As measured, LaGaO3 (Pnma) has a volume of 11.78 Å³/atom (diffraction). Calculations on cubic lanthanum gallate with GGA-PBE yield a volume per atom of 12 Å³/atom.

Calculations on orthorhombic Pb3HfNb2O9 (#65) with MACE-MPA-0 (machine-learned potential) yield a volume per atom of 14 Å³/atom.

In experiments on HfO2 (P21/c), the volume is 11.53 Å³/atom (diffraction). With CHGNet 0.3.0 (machine-learned potential), we obtain for rutile hafnium oxide (#136) a volume per atom of 13 Å³/atom.

Calculations on tetragonal Hg3CdS2Te2 (#123) with GGA-PBE yield a volume per atom of 26 Å³/atom.

With GGA-PBE, we obtain for Sc2PtLi (Fm-3m) a volume per atom of 18 Å³/atom.

With PET-OMAD-S (machine-learned potential), we obtain for cubic SiGeC4As8 (#215) a volume per atom of 70 Å³/atom.

With PET-OMat-S (machine-learned potential), we obtain for rhombohedral Mg2Zn3O5 (#160) (+2.4% biaxial strain parallel to (0001)) a volume per atom of 13 Å³/atom.

With DFT-LDA, we obtain for rhombohedral ZnHgTe2 (#160) (-2% biaxial strain parallel to (0001)) a volume per atom of 30 Å³/atom.

With r2SCAN meta-GGA, we obtain for tetragonal Ni5Zn4Ga (#83) ([001] axis strained uniaxially by -1.2%) a volume per atom of 12 Å³/atom.

Measurements on LiCoO2 (R-3m) find a volume of 8.04 Å³/atom (298 K, diffraction). With r2SCAN meta-GGA, we obtain for HT-lithium cobalt oxide a volume per atom of 8 Å³/atom.

With GGA-PBE, we obtain for tetragonal CSiO4 (#82) a volume per atom of 11 Å³/atom.

Experimentally, unstrained LuIr (Pm-3m) has a volume of 18.46 Å³/atom (diffraction). With PET-OMat-S (machine-learned potential), we obtain for B2 LuIr (#221) (+1% biaxial strain parallel to (001)) a volume per atom of 19 Å³/atom.

Calculations on tetragonal TiNbO4 (#119) ([110] axis strained uniaxially by +1.6%) with MACE-MPA-0 (machine-learned potential) yield a volume per atom of 13 Å³/atom.

In the lab, NbN (P63/mmc) shows a volume of 10.55 Å³/atom (diffraction). With GGA-PBEsol, we obtain for delta′-niobium nitride (#194) a volume per atom of 10 Å³/atom.

When LaTaO4 (Cmc21) is measured, the volume is 13.70 Å³/atom (diffraction). With SevenNet-l3i5 (machine-learned potential), we obtain for orthorhombic lanthanum tantalate (#65) a volume per atom of 15 Å³/atom.

With PET-MAD-S 1.6+D3(BJ) (machine-learned potential), we obtain for cubic hafnium disulfide (#205) a volume per atom of 20 Å³/atom.

Calculations on monoclinic GeSi3O8 (#10) ([100] axis strained uniaxially by -2.4%) with GGA-PBE yield a volume per atom of 8 Å³/atom.

Calculations on orthorhombic ZrHf2TiSe8 (#21) with MACE-MPA-0 (machine-learned potential) yield a volume per atom of 26 Å³/atom.

With SevenNet-0 (machine-learned potential), we obtain for tetragonal Ba2ZrSnO6 (#123) a volume per atom of 15 Å³/atom.

Calculations on tetragonal Hf2SnSiO8 (#119) (-1.5% biaxial strain parallel to (001)) with LAK yield a volume per atom of 12 Å³/atom.

Calculations on HfTi3O8 (C2/m) (+1.5% uniaxial strain along [001]) with GFN1-xTB (tight binding) yield a volume per atom of 10 Å³/atom.

Calculations on monoclinic Li4NbFe3O8 (#12) with PBE+U yield a volume per atom of 10 Å³/atom.

With Stillinger-Weber (force field), we obtain for monoclinic Cd6ZnS7 (#8) a volume per atom of 24 Å³/atom.

Calculations on CoNi3Ge2Si2 (Pm) (+3% uniaxial strain along [010]) with GGA-PBEsol yield a volume per atom of 12 Å³/atom.